Task: estimate the DFT (PBE) result for wurtzite indium phosphide in P6₃mc.
Answer: hole mass (harmonic mean over directions) 0.126 m_e
Experimentally, InP (P63mc) has a hole mass of 0.25 m_e (nanostructure, in the basal plane, magneto-photoluminescence up to 29 T).

Q: What does DFT (PBE) give for MgGeAs2 in I-42d?
A: The hole mass (harmonic mean over directions) is 0.104 m_e.

Task: estimate the DFT (PBE) result for Zn₃Cd₃S₂Se₂Te₂ in Pm (1 + 1 superlattice).
Answer: hole mass (harmonic mean over directions) 0.264 m_e

Task: estimate the DFT (r2SCAN) result for GeZrO₄ in Pc (remark: doubtful).
Answer: hole mass (harmonic mean over directions) 3.073 m_e

Task: estimate the MS2 result for Ba₂CuO₂Br in R3̄m (remark: doubtful).
Answer: hole mass (harmonic mean over directions) 4.533 m_e

Task: estimate the DFT (PBEsol) result for ordered K₀.₅Na₀.₅LiTe in Pmma (1 + 1 superlattice).
Answer: hole mass (harmonic mean over directions) 0.527 m_e

Task: estimate the MS2 result for CsSnBr₂Cl in P4/mmm.
Answer: hole mass (harmonic mean over directions) 0.065 m_e

Task: estimate the DFT (PBEsol) result for SnGeSeTe in Pmc21.
Answer: hole mass (harmonic mean over directions) 0.257 m_e

Q: What does PBEsol+D3 give for AgAlSeS in I212121 (1 + 1 superlattice) (remark: doubtful)?
A: The hole mass (harmonic mean over directions) is 0.523 m_e.

Task: estimate the DFT (PBE) result for scandium aluminum indium nitride (Sc₄AlInN₆) in Pmmm (1 + 1 superlattice).
Answer: hole mass (harmonic mean over directions) 0.440 m_e

Q: What does DFT (r2SCAN) give for ordered AlAs₀.₅P₀.₅ in P3m1 (1 + 1 superlattice)?
A: The hole mass (harmonic mean over directions) is 0.364 m_e.

Q: What does optB88-vdW give for potassium lanthanum hafnium oxide (KLaHf₂O₆) in Pmm2 (remark: doubtful)?
A: The hole mass (harmonic mean over directions) is 1.384 m_e.

Task: estimate the DFT (PBE) result for Al₂GaP₂As in Imm2.
Answer: hole mass (harmonic mean over directions) 0.279 m_e

Task: estimate the DFT (PBEsol) result for SrZnF4 in P4/mmm (remark: doubtful).
Answer: hole mass (harmonic mean over directions) 1.849 m_e

Q: What does DFT (PBEsol) give for silica (SiO₂) in Fd3̄m (remark: doubtful)?
A: The hole mass (harmonic mean over directions) is 1.542 m_e.

Q: What does GLLB-SC give for PdBrCl in P2/c (2 + 2 superlattice)?
A: The hole mass (harmonic mean over directions) is 2.246 m_e.

Q: What does PBE+D3(BJ) give for WMoSe4 in P-6m2?
A: The hole mass (harmonic mean over directions) is 0.880 m_e.

Task: estimate the GLLB-SC result for SbAsS₂I₂ in Pmc2₁ (2 + 2 superlattice) (remark: doubtful).
Answer: hole mass (harmonic mean over directions) 0.634 m_e

Task: estimate the AM05 result for ordered W₀.₅Mo₀.₅SeS in P6̄m2 (4 + 4 superlattice).
Answer: hole mass (harmonic mean over directions) 0.828 m_e

Task: estimate the DFT (r2SCAN) result for BiTeF in P6₃mc.
Answer: hole mass (harmonic mean over directions) 0.538 m_e

Task: estimate the GFN1-xTB (tight binding) result for GeSi₂C₃ in P6₃mc.
Answer: hole mass (harmonic mean over directions) 1.057 m_e

Q: What does DFT-LDA give for NaCl-type calcium selenide?
A: The hole mass (harmonic mean over directions) is 0.371 m_e.

Task: estimate the optB86b-vdW result for GaAlO3 in Cm.
Answer: hole mass (harmonic mean over directions) 3.810 m_e

Task: estimate the PBE+rVV10L result for AlPS₂Se₂ in P4̄.
Answer: hole mass (harmonic mean over directions) 0.941 m_e